Compound & Symmetry & Case & measured & Method & Remark & Result \\
\hline
ilmenite magnesium metastannate (0001) surface & - & 13.9 Å film & - & DFT (PBE) & - & electron affinity 2.78 eV \\
A15 Mo3Al & Pm-3n & neutral Mo vacancy, 32-atom cell, Mo-rich & - & PET-OMAD-S (machine-learned potential) & - & formation energy 3.36 eV \\
cubic disilver oxide (111) surface & - & 11.1 Å film & bulk Ag2O (Pn-3m): band gap = 1.2 eV & DFT (PBE) & - & computed band gap 0.35 eV \\
FeTi2S4 & C2/m & (001) surface, 15.0 Å film & - & r2SCAN+rVV10 & doubtful: it includes the strain energy of another functional's geometry & surface energy 2.02 J/m² \\
Si2SnGe & Cm & - & - & DFT (r2SCAN) & doubtful: it includes the strain energy of another functional's geometry & formation energy 0.11 eV per atom \\
wurtzite aluminum monophosphide & P63mc & - & - & DFT (PBE) & - & shear modulus (Hill average) 45.30 GPa; Young's modulus (Hill average) 114.9 GPa; elastic constant C11 149.3 GPa; elastic constant C12 56.28 GPa; elastic constant C13 41.29 GPa; elastic constant C33 168.1 GPa \\
Li4Mg (100) surface & C2/m & 6.8 Å film & - & SevenNet-0 (machine-learned potential) & - & surface energy 0.37 J/m² \\
WMo2Ge6 & C2/m & neutral W-on-Ge antisite defect (W_Ge) (next to 5 Ge, 3 Mo and 2 W), 27-atom cell, from the pure elements & - & DFT (PBEsol) & - & formation energy 2.45 eV \\
scandium orthoaluminate (ScAlO3) & R32 & neutral Al vacancy defect (v_Al), 40-atom cell & - & DFT (r2SCAN) & - & mean outward shift of the defect site's first shell of neighbours 0.243 Å; largest shift of a host atom 0.340 Å \\
indium(II) telluride (InTe) & I4/mcm & - & InTe (Fm-3m): volume = 29.22 Å³/atom (diffraction) & DFT (r2SCAN) & - & volume 33.3 Å³ per atom \\
PtPdZn2 (110) surface & Cmcm & 10.4 Å film & - & DFT (PBEsol) & - & surface energy 1.82 J/m² \\
MoPBr & R3m & - & - & DFT (LDA) & - & density of states within about 0.2 eV of the Fermi level 0.183 states/eV per atom; mean Fermi velocity 3.251 10⁵ m/s \\
Ti3CN2 & Immm & - & - & DFT (PBE) & - & volume 9.8 Å³ per atom \\
GeAsSe & Pnna & sheet, 2 layers & - & HSEsol & - & electron affinity 3.75 eV \\
cubic sodium wolframate & - & vanadium substitutional on W, 1 in 4 & - & vdW-DF & - & net spin moment of the cell 1 μB; largest spin moment on one atom 0.264 μB \\
Bi2InSbS2Te4 & - & neutral Bi-on-Te antisite defect (Bi_Te) (site 4 of 4) in a sheet, 20-atom cell & - & LAK & doubtful & ionization potential 5.05 eV \\